| Compound | Symmetry | Case | Functional | Remark | Result | observed |
|---|---|---|---|---|---|---|
| CuAg2GeTe4 | #121 | - | DFT (LDA) | - | lowest optical phonon at the zone centre (negative if imaginary) 46.92 cm⁻¹ | - |
| Al5Ga | #187 | - | DFT-r2SCAN | - | formation energy 0.06 eV/atom | - |
| PdPtMgSi | #216 | - | SCAN+rVV10 | - | calculated band gap 0.00 eV | - |
| TaZrScO6 | #102 | +2.4% (001) biaxial strain, out-of-plane dimension fixed | DFT-HSE06 | - | lowest optical phonon at the zone centre (negative if imaginary) 50.84 cm⁻¹ | - |
| AgZn3Ca6Ba2 | #107 | - | DFT-PBEsol | - | density of states within about 0.4 eV of the Fermi level 0.864 states/eV per atom; shear modulus (Hill average) 14.93 GPa; Young's modulus (Hill average) 37.10 GPa; highest zone-centre vibration of the computed cell 183.8 cm⁻¹; energy of mixing from BaCa3Zn2 and BaCa3Ag2 in the P4mm structure -0.331 meV/atom; Poisson's ratio (Hill average) 0.243 | - |
| SnAl2CaO6 | #146 | - | MACE-MPA-0 (machine-learned potential) | - | formation energy -2.70 eV/atom | - |
| RbLiCdTe2 | I-4m2 | - | DFT-PBEsol | - | hole mass (harmonic mean over directions) 0.364 m_e; shear modulus (Hill average) 10.64 GPa; Young's modulus (Hill average) 27.24 GPa; elastic constant C11 46.97 GPa; elastic constant C12 7.38 GPa | - |
| ThCr2Si2-type Co2LaP2 | #139 | - | DFT-r2SCAN | - | calculated band gap 0.00 eV | band gap = 0 eV (a metal, no gap) |
| Ge4C | #160 | biaxially strained by +1% in the (0001) plane | HSE12 | - | volume 18.5 Å³/atom | - |
| Al6GaN3P4 | #160 | - | DFT-HSE06 | - | calculated band gap 0.22 eV | - |
| V2C | #162 | - | DFT-r2SCAN | - | volume 10.8 Å³/atom | V2C (Pbcn): volume = 10.99 Å³/atom (diffraction) |
| ZnHg2MgTe4 | #156 | - | DFT-HSE06 | without LO-TO splitting | highest zone-center phonon 261 cm-1 | - |
| CrB-type NbB | Cmcm | -0.8% biaxial strain in the (001) plane | DFT-HSE06 | - | calculated band gap 0.00 eV | unstrained NbB (B_f, Cmcm): band gap = 0 eV (a metal, no gap) |
| HfTlLiF6 | #149 | - | RS-DDH | - | calculated smallest direct gap 8.900 eV | - |
| InCa4 | #87 | - | DFT (LDA) | doubtful | density of states within about 0.2 eV of the Fermi level 0.954 states/eV per atom | - |
| Cd4CaSrO6 | #5 | - | DFT-HSE06 | - | formation energy -1.66 eV/atom | - |